Calculated properties

Measurements on CaMg2N2 (P-3m1) find a = 3.54, c = 6.091 Å. At the DFT-PBEsol level, CaMg2N2 (space group P-3m1) shows a calculated density of 2.976 g cm⁻³, an avg. NN distance rNN of 2.209 angstrom, a length of lattice vector a of 3.528 angstrom, a lattice constant c of 6.043 angstrom and an average N-site bond length (7 nearest neighbors) of 2.341 angstrom. According to DFT-PBEsol, BaPtCd (space group P-6m2) has a calculated density of 8.850 g cm⁻³, an avg. NN distance rNN of 2.963 angstrom, a length of lattice vector a of 4.682 angstrom and an average Cd-site bond length (3 nearest neighbors) of 2.703 angstrom. As measured, AgZr2 (I4/mmm) has a = 3.246, c = 12.004 Å (diffraction). According to DFT-PBE, AgZr2 (space group I4/mmm) has a calculated density of 7.515 g cm⁻³, an avg. NN distance rNN of 3.037 angstrom, a length of lattice vector a of 3.250 angstrom, a lattice constant c of 12.15 angstrom and an average Ag-site bond length (12 nearest neighbors) of 3.108 angstrom. At the DFT-PBEsol level, Mn3Ge (space group Pm-3n) (uniaxial strain ε = -2% along [001]) shows a calculated density of 8.889 g cm⁻³, an avg. NN distance rNN of 2.282 angstrom, a minimum first-shell distance around Mn of 2.190 angstrom, a longest Mn–neighbour distance in the first coordination sphere of 2.747 angstrom and an average strain perpendicular to the loading direction of 0.663 %. Experimentally, CuSe (klockmannite, P63/mmc) has a density of 6.122 g/cm³ (298 K, X-ray density). At the rev-vdW-DF2 level, CuSe (space group P4/nmm) shows a calculated density of 6.271 g cm⁻³, an avg. NN distance rNN of 2.438 angstrom, a length of lattice vector a of 3.747 angstrom, a lattice constant c of 5.377 angstrom and an average Cu-site bond length (8 nearest neighbors) of 2.544 angstrom. Experimentally, WSi2 (P6222) has a density of 10.12 g/cm³ (CrSi2 type (C40), X-ray density) and a = 4.614, c = 6.414 Å (hexagonal). At the DFT-PBE level, hexagonal WSi2 (space group P6222) shows a calculated density of 9.769 g cm⁻³, an avg. NN distance rNN of 2.578 angstrom, a length of lattice vector a of 4.613 angstrom, a lattice constant c of 6.643 angstrom and an average W-site bond length (10 nearest neighbors) of 2.634 angstrom. According to DFT-r2SCAN, Hf3InN4 (space group Pm-3m) has a calculated density of 12.28 g cm⁻³, an avg. NN distance rNN of 2.285 angstrom, a length of lattice vector a of 4.571 angstrom and an average In-site bond length (6 nearest neighbors) of 2.285 angstrom. According to DFT-PBE, ZnHgSTe (space group R3m) has a calculated density of 6.279 g cm⁻³, an avg. NN distance rNN of 2.493 angstrom, a length of lattice vector a of 4.317 angstrom, a lattice constant c of 20.93 angstrom and an average Zn-site bond length (4 nearest neighbors) of 2.579 angstrom. At the rev-vdW-DF2 level, Sb2B3N5 (space group Fmm2) shows a calculated density of 4.677 g cm⁻³, an avg. NN distance rNN of 1.585 angstrom, a length of lattice vector a of 6.499 angstrom, a length of lattice vector b of 14.43 angstrom, a lattice constant c of 5.239 angstrom and an average Sb-site bond length (3 nearest neighbors) of 2.163 angstrom. In the lab, Mg (P63/mmc) shows a density of 1.74 g/cm³ (hex) and a = 3.209, c = 5.211 Å (hcp, powder, 300 K, X-ray diffraction). At the DFT-PBEsol level, α-Mg shows a calculated density of 1.800 g cm⁻³, an avg. NN distance rNN of 3.154 angstrom, a length of lattice vector a of 3.176 angstrom, a lattice constant c of 5.131 angstrom and an average Mg-site bond length (12 nearest neighbors) of 3.165 angstrom. At the DFT-PBE level, KYZn6P5 (space group I4mm) shows a calculated density of 4.430 g cm⁻³, an avg. NN distance rNN of 2.571 angstrom, a length of lattice vector a of 3.913 angstrom, a lattice constant c of 33.06 angstrom and an average K-site bond length (20 nearest neighbors) of 3.764 angstrom. According to DFT-PBE, WHfO4 (space group Pmn21) has a calculated density of 9.675 g cm⁻³, an avg. NN distance rNN of 2.021 angstrom, a length of lattice vector a of 3.035 angstrom, a length of lattice vector b of 9.821 angstrom, a lattice constant c of 4.910 angstrom and an average Hf-site bond length (6 nearest neighbors) of 2.083 angstrom. In the lab, Cu2HgSnS4 (tetragonal, I-42m) shows a density of 5.66 g/cm³ (calculated from X-ray cell). At the DFT-PBE level, Cu2HgSnS4 (space group I-4) shows a calculated density of 5.396 g cm⁻³, an avg. NN distance rNN of 2.378 angstrom, a length of lattice vector a of 5.600 angstrom, a lattice constant c of 11.28 angstrom and an average Hg-site bond length (4 nearest neighbors) of 2.596 angstrom. At the DFT-PBEsol level, Pb2ZrNbO6 (space group P4/mmm) shows a calculated density of 8.416 g cm⁻³, an avg. NN distance rNN of 2.191 angstrom, a length of lattice vector a of 5.785 angstrom, a lattice constant c of 4.094 angstrom and an average Zr-site bond length (6 nearest neighbors) of 2.079 angstrom. When unstrained ZnO (rock salt, Fm-3m) is measured, the density is 6.91 g/cm³. According to DFT-PBEsol, rock-salt ZnO (space group Fm-3m) (+1% equibiaxial strain in (001)) has a calculated density of 6.865 g cm⁻³, an avg. NN distance rNN of 2.113 angstrom, a minimum first-shell distance around O of 2.113 angstrom, a longest O–neighbour distance in the first coordination sphere of 2.158 angstrom and a perpendicular strain ε⊥ along the (001) normal of -1.148 %. Measurements on TiO2 (phase not stated) find a density of 4.28 g/cm³ (300 K). At the DFT-PBE level, TiO2 (space group P6222) shows a calculated density of 2.191 g cm⁻³, an avg. NN distance rNN of 1.822 angstrom, a length of lattice vector a of 5.756 angstrom, a lattice constant c of 6.327 angstrom and an average Ti-site bond length (4 nearest neighbors) of 1.822 angstrom.